DFT results

Crystal; Space group; Case; Functional; Remark; Result; experiment
GeSiC2; No. 187; uniaxial strain ε = +1% along [11-20]; rev-vdW-DF2; -; "strain energy 1.884 meV/atom; uniaxial normal stress (compression negative) 4.086 GPa"; -
MgCN2; No. 119; -; LDA; -; calculated band-gap energy 3.70 eV; -
γ-TaNO; -; biaxial ε_∥ = +1.2%, (100) plane; r²SCAN; -; "longest center-to-vertex distance in the N coordination polyhedron 2.241 Å; strain perpendicular to the (100) plane -1.233 %"; -
YCu4Zn2; No. 139; biaxial ε_∥ = +1.5%, (001) plane; PBEsol; -; calculated band-gap energy 0.00 eV; -
MgZn2O3; No. 119; +2% biaxial strain parallel to (001), zero out-of-plane strain; rigid-ion Morse (force field); -; "strain energy 8.094 meV/atom; average in-plane stress (σ_xx + σ_yy)/2 (tensile > 0) 5.236 GPa"; -
ZnTe; No. 156; -; PBEsol; doubtful; "mean high-frequency relative permittivity 9.006; long-wavelength refractive index n_∞ averaged over polarisation directions 3.001"; "ZnTe (F-43m): electronic permittivity = 7.28; ZnTe (cubic, F-43m): refractive index = 2.99 (at 633 nm)"
hexagonal diamond Si; -; biaxial ε_∥ = +0.75%, (0001) plane; EDIP (force field); -; lowest optical-branch frequency at the BZ center (negative for an imaginary mode) 186.1 1/cm; -
Ga3Al2AsSb4; No. 44; -; PET-OMat-S (machine-learned potential); without LO-TO splitting; maximum zone-center phonon frequency (no LO-TO splitting) 333 1/cm; -
BaCa2Bi2; P-3m1; -; SCAN; doubtful: it includes the strain energy of another functional's geometry; formation energy from the elements -1.05 eV atom⁻¹; -
PbO2; No. 62; -; PBEsol; -; "D_calc 9.891 g/cm³; average nearest-neighbor distance ⟨d_NN⟩ 2.220 Å; lattice parameter along the a axis 8.126 Å; b-axis lattice constant 3.504 Å; lattice parameter c 5.642 Å; shortest interatomic distance involving Pb 2.206 Å"; PbO2 (P42/mnm): density = 9.3 g/cm³ (specific gravity)
GaSc2BP4; No. 6; -; LAK; doubtful: it includes the strain energy of another functional's geometry; formation energy from the elements -0.57 eV atom⁻¹; -
MgAu2F8; C2/m; -4.5% biaxial strain in the (001) plane; r2SCAN+D3(BJ); -; "lattice parameter along the a axis 8.466 Å; b-axis lattice constant 6.158 Å; lattice parameter c 5.540 Å; D_calc 6.742 g/cm³; average nearest-neighbor distance ⟨d_NN⟩ 1.915 Å; min. Au–1NN distance 1.903 Å"; -